{"formula": "YBi3O4Cl4", "case": "freestanding sheet", "xc": "HSE06@PBE", "computed band gap Eg [eV]": 4.02}
{"formula": "ordered Ga0.8Al0.2Sb(100)", "sg": "Imm2, No. 44", "case": "t_film = 8.7 Å", "xc": "r2SCAN meta-GGA", "surface energy [J/m^2]": 0.59}
{"formula": "ordered TaAs1.5P0.5(010)", "sg": "Cm, No. 8", "case": "t_film = 8.3 Å", "xc": "revPBE", "remark": "doubtful: it includes the strain energy of another functional's geometry", "surface energy [J/m^2]": 1.62}
{"formula": "Mo2Re(100)", "sg": "Fmmm, No. 69", "case": "t_film = 6.2 Å", "xc": "r2SCAN meta-GGA", "E_vac − EF [eV]": 3.97}
{"formula": "ordered Hg0.25Zn0.75S", "sg": "P3m1, No. 156", "case": "neutral S vacancy defect (VS) (site 6 of 8), pure-element reservoirs, 48-atom supercell", "xc": "PET-OMat-S (machine-learned potential)", "remark": "doubtful", "defect formation energy [eV]": 3.48}
{"formula": "TaTe2", "sg": "P63mc", "case": "sheet, 4 layers", "xc": "PBE+D3(BJ)", "computed band gap Eg [eV]": 0.00, "experiment": "bulk TaTe2 (C2/m): band gap 0 eV (metallic, no gap)"}
{"formula": "Al4PN2As", "sg": "Amm2", "xc": "DFT (PBE)", "E_f [eV per atom]": -0.62}
{"formula": "Fe2Co3Ga(110)", "sg": "P4/mmm, No. 123", "case": "t_film = 6.0 Å", "xc": "DFT (PBEsol)", "mean nearest-neighbor separation [Å]": 2.390, "distance between the top and bottom atomic planes of the slab [Å]": 4.566, "shortest interatomic contact [Å]": 2.359}
{"formula": "Ta2Br5Cl3", "sg": "Cm", "xc": "DFT (PBE)", "remark": "doubtful: it includes the strain energy of another functional's geometry", "E_f [eV per atom]": -1.17}
{"formula": "CaZn2Si2(100)", "sg": "Imm2, No. 44", "case": "t_film = 4.1 Å", "xc": "DFT (PBE)", "remark": "doubtful", "electronic density of states near the Fermi level (within about 0.2 eV) [states/eV per atom]": 0.342}
{"formula": "AgCrSeTe", "sg": "R3m, No. 160", "xc": "PET-OMat-S (machine-learned potential)", "lowest zone-center optical phonon frequency (negative if imaginary) [1/cm]": 37.73}
{"formula": "MgCuAs", "sg": "P4/nmm, No. 129", "case": "Pt incorporated on the Cu sublattice (PtCu), sublattice concentration 1/8", "xc": "DFT (PBE)", "lattice parameter along the a axis [Å]": 4.031, "c lattice constant [Å]": 6.308, "mean distance between the dopant and its 12 nearest neighbours [Å]": 2.776, "per-atom volume change ΔV/V0 [%]": 0.884}